Calculated properties

In5SbAs4 [#139] by LAK → DOS within ~0.2 eV of EF 0.487 states/eV per atom
HfTi2Zn2Al2 [#12], +0.75% biaxial strain in the (001) plane by DFT-HSE06 → calculated E_gap 0.00 eV
Co2Pt [#63] by MS-PBEl → DOS within ~0.2 eV of EF 0.586 states/eV per atom, spin polarization near the Fermi level -54.35 %, largest single-site spin moment (m_max) 1.928 μB
Sr2PbB3P3O15 [C2], +3% uniaxial strain along [100] by PET-OMat-S (machine-learned potential) → average volume per atom 12.3 Å^3/atom
FeCoSe [#164] by LDA (VWN) → DOS within ~0.2 eV of EF 0.970 states/eV per atom, spin polarization near the Fermi level -20.01 %, largest single-site spin moment (m_max) 2.442 μB
Mg2GaO4 [#139] by DFT-r2SCAN → DOS within ~0.2 eV of EF 0.674 states/eV per atom
CsRbCa2P2 [#99] by DFT-PBEsol → average volume per atom 32.9 Å^3/atom
TiOF [#92] by PET-OMat-S (machine-learned potential) → average volume per atom 11.8 Å^3/atom
CsInTlBi [R3m], on the lattice of CsLiTlBi by MGGAC → hole eff. mass (directional harmonic avg.) 0.260 m₀
AgSn4 [#68] by DFT-r2SCAN → formation energy 0.15 eV atom⁻¹
Sc3FeGa3Ge2 [P-62m], -1% biaxial strain in the (10-10) plane by SevenNet-l3i5 (machine-learned potential) → average volume per atom 17.0 Å^3/atom
MgHg5S2Te4 [#156], +2.4% biaxial strain in the (0001) plane by PET-MAD-S 1.6+D3(BJ) (machine-learned potential) → average volume per atom 32.2 Å^3/atom
Bi2O2Se [#139], +0.75% shear strain between [001] and [100] by vdW-DF2 (remark: doubtful: the gap is so narrow that the bands may be inverted) → effective mass of electrons 0.16 m₀ [expt.: unstrained Bi2O2Se (tetragonal anti-ThCr2Si2 type, I4/mmm): electron mass = 0.17 m_e (single crystal, in the basal plane, Shubnikov-de Haas)]
Ba2CdO3 [#62] by LAK → calculated E_gap 2.63 eV
Ga6AlN3As4 [#44], +3.38% shear strain between [010] and [001] by DFT-HSE06 → calculated lowest direct bandgap 0.416 eV
Pt2NiAl4 [#166] by DFT-r2SCAN → unit-cell parameter a 4.192 Å, c-axis lattice parameter 20.38 Å, mass per unit volume 8.942 g/cm³, mean nearest-neighbor separation 2.538 Å